Simulation summary

hexagonal SnMg in P-6m2, No. 187, same cell size and shape as InSn by PBEsol+SOC => density of states within about 0.2 eV of the Fermi level 0.501 states/eV per atom
rhombohedral B7P2As3Sb2 in R3m, No. 160 by PET-OMAD-S+D3(BJ) (machine-learned potential) => elastic constant C44 82.60 GPa, Poisson's ratio (Hill average) 0.212, Vickers hardness (empirical estimate) 14.49 GPa, longitudinal speed of sound in a polycrystal 7.112 km/s, transverse speed of sound in a polycrystal 4.297 km/s, elastic Debye temperature 589.2 K
D022 Al3Ta in I4/mmm, No. 139 by HSE06 => volume 15.7 Å³/atom; vs experiment: volume = 15.75 Å³/atom (293 K, diffraction)
orthorhombic B5N3PAs in Imm2, No. 44, under an applied pressure of 6 GPa by evGW0@r2SCAN => calculated smallest direct gap 1.287 eV